[PBE] CuPt-ordered AlAs₂Ga, -3% uniaxial strain along [1-100] (remark: without LO-TO splitting): highest phonon wavenumber at q = 0 (without LO–TO splitting) = 356 cm^-1
[PBEsol] t-HfO₂ (remark: without LO-TO splitting): highest phonon wavenumber at q = 0 (without LO–TO splitting) = 669 cm^-1 [experiment: HfO2 (P21/c): highest zone-centre phonon = 773 cm⁻¹ (Raman scattering)]
[r2SCAN] ClLuO [P4/nmm, tetragonal] (remark: doubtful: it relaxed to a cell whose proportions differ from the given one's by over 8%; without LO-TO splitting): highest phonon wavenumber at q = 0 (without LO–TO splitting) = 591 cm^-1
[SevenNet-0 (machine-learned potential)] CoNi₂Sn₆ [I4/mmm, tetragonal] (remark: without LO-TO splitting): highest phonon wavenumber at q = 0 (without LO–TO splitting) = 148 cm^-1
[PBEsol] Ga3PAsSb [P3m1] (remark: without LO-TO splitting): highest phonon wavenumber at q = 0 (without LO–TO splitting) = 341 cm^-1
[PBEsol] C₂SiSn [P4̄m2, tetragonal] (remark: without LO-TO splitting): highest phonon wavenumber at q = 0 (without LO–TO splitting) = 706 cm^-1
[SevenNet-l3i5 (machine-learned potential)] Al₄As₃P [Amm2, orthorhombic] (remark: without LO-TO splitting): highest phonon wavenumber at q = 0 (without LO–TO splitting) = 390 cm^-1
[r2SCAN+rVV10] PbSe₄W [I4₁/a, tetragonal] (remark: without LO-TO splitting): highest phonon wavenumber at q = 0 (without LO–TO splitting) = 303 cm^-1
[MACE-MPA-0 (machine-learned potential)] BGaInP₃ [Cm, monoclinic] (remark: without LO-TO splitting): highest phonon wavenumber at q = 0 (without LO–TO splitting) = 527 cm^-1
[PET-OMat-S (machine-learned potential)] CGePb₂ [P3m1, trigonal] (remark: without LO-TO splitting): highest phonon wavenumber at q = 0 (without LO–TO splitting) = 426 cm^-1
[PET-OMat-S (machine-learned potential)] Ca₂HfO₆V [P4/mmm, tetragonal] (remark: without LO-TO splitting): highest phonon wavenumber at q = 0 (without LO–TO splitting) = 849 cm^-1
[PET-OMAD-S+D3(BJ) (machine-learned potential)] GaBN2 [P-4m2] (remark: without LO-TO splitting): highest phonon wavenumber at q = 0 (without LO–TO splitting) = 933 cm^-1
[PBEsol] monoclinic HNaO, +1.5% biaxial strain in the (010) plane (remark: without LO-TO splitting): highest phonon wavenumber at q = 0 (without LO–TO splitting) = 3673 cm^-1
[r2SCAN] Ge₂SiSn [P3m1, trigonal], +1.2% uniaxial strain along [11-20] (remark: without LO-TO splitting): highest phonon wavenumber at q = 0 (without LO–TO splitting) = 383 cm^-1
[PET-OMat-S (machine-learned potential)] BiLi₃ [P6₃/mmc, hexagonal] (remark: without LO-TO splitting): highest phonon wavenumber at q = 0 (without LO–TO splitting) = 389 cm^-1
[PBE] L12 TaIr3 [Pm-3m] (remark: without LO-TO splitting): highest phonon wavenumber at q = 0 (without LO–TO splitting) = 171 cm^-1
[AM05] B3 MgSe (remark: without LO-TO splitting): highest phonon wavenumber at q = 0 (without LO–TO splitting) = 272 cm^-1
[PET-OMat-S (machine-learned potential)] CoFeNi₂ [I4̄m2, tetragonal] (remark: without LO-TO splitting): highest phonon wavenumber at q = 0 (without LO–TO splitting) = 262 cm^-1
[rigid-ion Morse (force field)] Ruddlesden-Popper O₄SnSr₂ [I4/mmm, tetragonal], +2.4% biaxial strain in the (100) plane (remark: without LO-TO splitting): highest phonon wavenumber at q = 0 (without LO–TO splitting) = 782 cm^-1
[PBEsol] MgScAlO4 [R3m], at 4 GPa (remark: without LO-TO splitting): highest phonon wavenumber at q = 0 (without LO–TO splitting) = 740 cm^-1 [experiment: MgScAlO4 (alloy, R-3m) at ambient pressure: highest zone-centre phonon = 840 cm⁻¹ (polarised Raman scattering)]
[SevenNet-0 (machine-learned potential)] MoO₆W [P4cc, tetragonal] (remark: without LO-TO splitting): highest phonon wavenumber at q = 0 (without LO–TO splitting) = 1031 cm^-1
[PBEsol] B₁₂Th [Fm3̄m, cubic], at 10 GPa (remark: without LO-TO splitting): highest phonon wavenumber at q = 0 (without LO–TO splitting) = 1019 cm^-1
[PET-OMat-S (machine-learned potential)] Bi [P4/nmm, tetragonal], at 4.5 GPa (remark: without LO-TO splitting): highest phonon wavenumber at q = 0 (without LO–TO splitting) = 65 cm^-1 [experiment: Bi (phase not stated) at ambient pressure: highest zone-centre phonon = 97 cm⁻¹ (single crystal, A1g mode, Raman spectroscopy)]
[r2SCAN] CaF2-type NiSi₂, -1% uniaxial strain along [001] (remark: without LO-TO splitting): highest phonon wavenumber at q = 0 (without LO–TO splitting) = 346 cm^-1
[PET-OMat-S+D3(BJ) (machine-learned potential)] LiBi8InTe14 [P2/m] (remark: without LO-TO splitting): highest phonon wavenumber at q = 0 (without LO–TO splitting) = 241 cm^-1
[PET-OMAD-S (machine-learned potential)] TaNbO5 [Pm], +2.4% biaxial strain in the (001) plane, other dimensions held (remark: without LO-TO splitting): highest phonon wavenumber at q = 0 (without LO–TO splitting) = 754 cm^-1
[MACE-MPA-0+D3(BJ) (machine-learned potential)] CrIn₂O₆ [P3̄1m, trigonal], -1.5% uniaxial strain along [0001] (remark: without LO-TO splitting): highest phonon wavenumber at q = 0 (without LO–TO splitting) = 579 cm^-1
[PBEsol] CaF2-type Al₂Pt, +2% biaxial strain in the (001) plane, other dimensions held (remark: without LO-TO splitting): highest phonon wavenumber at q = 0 (without LO–TO splitting) = 288 cm^-1
[PBEsol] GaP [R3̄m, rhombohedral] (remark: without LO-TO splitting): highest phonon wavenumber at q = 0 (without LO–TO splitting) = 459 cm^-1 [experiment: GaP (F-43m): highest zone-centre phonon = 366 cm⁻¹ (300 K, infrared reflectivity)]
[PBE] HfSe₂, free-standing 2D crystal (remark: without LO-TO splitting): highest phonon wavenumber at q = 0 (without LO–TO splitting) = 222 cm^-1
[TPSS] AuCu3-type LaSn₃ (remark: without LO-TO splitting): highest phonon wavenumber at q = 0 (without LO–TO splitting) = 147 cm^-1
[GFN1-xTB (tight binding)] ReS₆Se₂W₃ [P3m1, trigonal] (remark: doubtful: it relaxed to a cell whose proportions differ from the given one's by over 8%; without LO-TO splitting): highest phonon wavenumber at q = 0 (without LO–TO splitting) = 439 cm^-1